Simulation summary

| compound | space group | case | method | remark | result | experiment |
|---|---|---|---|---|---|---|
| (230)-oriented CdGa2SiP4 surface | #31 | - | r²SCAN+rVV10 | - | surface energy 0.9 J m-2 | - |
| Zr3Ge2AsSeS2 | #129 | - | DFT (r2SCAN) | - | enthalpy of formation -1.3 eV atom⁻¹ | - |
| BeAl2SiP4 | #82 | - | a search for surface states (r²SCAN) | - | computed in-gap extent of unoccupied surface states below the bulk CBM 0.49 eV; computed band gap narrowing due to occupied surface states 0.01 eV; computed total extent of surface states into the band gap 0.49 eV | - |
| SrPbCu16Be7Si7Te32 | #111 | - | HSEsol | - | computed band gap 0.3 eV | - |
| PbSnSeS | #8 | - | vdW-DF3-opt2 | - | exfoliation energy 32.6 meV Å⁻² | - |
| CuPdVO6 | #11 | - | DFT (r2SCAN) | - | ρ 4.65 g/cc; energy above the convex hull of competing phases 142 meV atom⁻¹; atomization energy per atom 4.47 eV atom⁻¹ | - |
| PaO(BO3) | #2 | - | DFT (r2SCAN) | - | computed E_g^dir 2.68 eV | - |
| Li3AgAu2Ga6O12 | #162 | - | DFT (r2SCAN) | - | atomic volume 10 Å^3/atom | - |
| fct FePt | - | - | DFT (r2SCAN) | - | bulk modulus K 218 GPa | FePt (L1_0 tetragonal, P4/mmm): bulk modulus 231 GPa (300 K, high-pressure synchrotron powder XRD) |
| Si18S35 | P1 | - | r²SCAN+rVV10 | - | computed band gap 2.5 eV | - |
| Ta4P | #97 | - | DFT (r2SCAN) | - | enthalpy of formation -0.3 eV atom⁻¹ | - |
| Ca4Y7Bi4NbS8 | P3m1 | (01-11) surface | DFT (r2SCAN) | on the Ca2Y3Bi2S4 side of (01−11), next to Nb | r2SCAN E_act for H2_ads dissociation 0.34 eV; DFT-r2SCAN transition-state energy for bond cleavage in H2 -0.02 eV | - |
| (20-25)-oriented Nb15VMn15Be surface | #160 | no spin | DFT (r2SCAN) | - | surface energy 3.0 J m-2 | - |
| Ag3Al5S9 | #5 | - | hybrid DFT (HSE06) | - | computed E_g^dir 2.94 eV | - |
| Sr2BiAlO6 | #14 | - | r²SCAN+rVV10 | - | bulk modulus K 157 GPa | - |
| Ba3In3Ge2TaO14 | P3 | interstitial H | the study of a defect (r²SCAN, against HSE06's band edges) | - | formation energy of the defect with the Fermi level at mid-gap, under growth conditions that favour it -0.01 eV | - |
| MoFe6Sb4 | #107 | - | DFT (r2SCAN) | - | enthalpy of formation 0.2 eV atom⁻¹ | - |
| GaAl2P3 | #36 | - | hybrid DFT (HSE06) | - | computed band gap 2.5 eV | - |
| Sr16Zr3Ti11Sb2O48 | #1 | - | r²SCANh | - | enthalpy of formation -3.3 eV atom⁻¹ | - |
| TiTe2 | #163 | - | r²SCAN+rVV10 | - | atomic volume 29 Å^3/atom | TiTe2 (P-3m1): volume 26.76 Å³/atom (diffraction) |
| CuSc15O16(SeO3)8 | P1 | - | hybrid DFT (HSE06) | - | computed band gap 2.7 eV | - |
| MgHf3N4 | P63/mmc | - | DFT (r2SCAN) | - | bulk modulus K 231 GPa | - |
| (10-10)-oriented TiVMoN3 surface | #190 | - | DFT (r2SCAN) | - | surface energy 3.2 J m-2 | - |
| Li3AsSe4 | #121 | - | hybrid DFT (HSE06) | - | computed E_g^dir 2.42 eV | - |
| (001)-oriented Zr15N16 surface | #51 | - | DFT (r2SCAN) | - | ΔE_ads of undissociated CH4 at the r²SCAN level -0.18 eV | - |
| (10-1)-oriented KNbTe2 surface | #11 | - | r²SCAN+rVV10 | - | work function 3.3 eV | - |
| Ho6MgBi2 | #189 | - | DFT (r2SCAN) | - | atomic volume 29 Å^3/atom | - |
| AgGa3Te5 | P213 | - | r²SCAN+rVV10 | - | ρ 5.89 g/cc; atomization energy per atom 3.07 eV atom⁻¹ | - |
| Fe16Ag2Ga5Te4 | #123 | - | DFT (r2SCAN) | - | largest local moment 2.88 Bohr magnetons; spontaneous magnetization 0.00 T; magnitude of the spin polarisation of the Fermi-level density of states 0.00 %; energy advantage of parallel spin alignment over the best alternative arrangement -19 meV per magnetic atom | - |
| SbO2(OH) | #2 | scheme: MBD-FI, parts: layers | HSE06+MBD-FI (on r²SCAN+D4's structures) | - | interlayer binding energy (HSE06+MBD-FI) 28.4 meV Å⁻² | - |
| NaTlAs4O12 | #12 | - | r²SCAN+rVV10 | - | enthalpy of formation -1.4 eV atom⁻¹ | - |
| CuInZr2S6 | #2 | - | r²SCANh | - | computed band gap 1.5 eV | - |